First-principles data

trigonal Sn3GeSe8 (P-3m1, no. 164), isolated sheet, 2-layer-thick film / PBE+D3(BJ) / electron affinity: 5.55 eV
Cd4Se3S (P-43m) / PET-OMat-S (machine-learned potential) / V/N: 28.9 Å³ per atom
indium oxide (In2O3), thin (0001)-oriented layer, ca. 10 Å thick, outermost indium exchanged for scandium / DFT (PBEsol) / ionization potential: 6.76 eV
monoclinic Zr2HfPbSi2O12 (C2, no. 5) / hybrid DFT (HSE06) (remark: doubtful: it includes the strain energy of another functional's geometry) / excess enthalpy over a mechanical mixture of P2 ZrHfSiO6 and P2 ZrPbSiO6: 0.328 meV per atom
rhombohedral bismuth selenide, isolated sheet, 1 ML / PBE0@PBE / calculated lowest direct bandgap: 2.347 eV [measured: Bi2Se3 (tetradymite-type, 6 quintuple layers, R-3m): optical gap 0.5 eV (few layers, film, 6 layers, optical absorption)]
(110)-oriented tetragonal Sc4InN5 surface (I4/mmm, no. 139), t_film = 6.8 Å / DFT (PBEsol) / mean nearest-neighbour (NN) spacing: 2.194 Å / film thickness measured between the outermost atomic centers: 4.630 Å / closest atom–atom distance: 2.163 Å
trigonal WMo3S2Se6 (P3m1, no. 156), neutral interstitial Se, 36-atom simulation cell, with respect to the elemental phases / PBE+D3(BJ) / formation enthalpy: 2.51 eV
PdAu, thin (11-20)-oriented layer, t_film ≈ 7 Å, surface ∥ parent {110}_cubic, outermost Pd → Pt / DFT (PBE) / mean nearest-neighbour (NN) spacing: 2.743 Å / vertical height h between the lowest and highest atoms: 5.755 Å / nearest-neighbour distance from a substitution site to the rest of the slab: 2.660 Å
tetragonal Zr3TiO8 (I-42m, no. 121), neutral H interstitial defect, 24 atoms per supercell / LAK / net μ_spin per cell: 1 μ_B / maximum site-projected spin moment: 0.639 μ_B
tetragonal TaNbCo6 (P4/mmm, no. 123) / PET-OMat-S (machine-learned potential) / E_form: -0.20 eV/atom
rhombohedral bismuth sulfide (Bi2S3) (R-3m, no. 166) / r²SCAN+D3(BJ) / V/N: 26.1 Å³ per atom [measured: Bi2S3 (Pnma): volume 25.36 Å³/atom (diffraction)]
rhombohedral Ti8C5 (R-3m, no. 166), N substitutional on C (site 2 of 3), substitution level 1/10 / DFT (PBEsol) / unit cell dimension a: 6.054 Å / c-axis length: 14.72 Å / average bond length at the dopant site (6 nearest neighbors): 2.128 Å / per-atom volume change ΔV/V0: -0.712 %
orthorhombic Nb2Si3C5 (Imm2, no. 44), B substitutional on C (site 3 of 3), 10% B substitution / DFT (r2SCAN) / DOS near EF (about ±0.4 eV): 0.406 states/eV per atom
(100)-oriented tetragonal SnSi2CGe2 surface (I-4m2, no. 119), t_film = 7.3 Å / DFT (r2SCAN) (remark: doubtful: it includes the strain energy of another functional's geometry) / E_surf: 0.55 J m⁻²
monoclinic Nb2Mo2Se3S3 (Pm, no. 6) / GFN1-xTB (tight binding) / V/N: 18.1 Å³ per atom
ScGaAl2O6 (R3) / DFT (PBE) / CBM effective mass: 0.47 m_e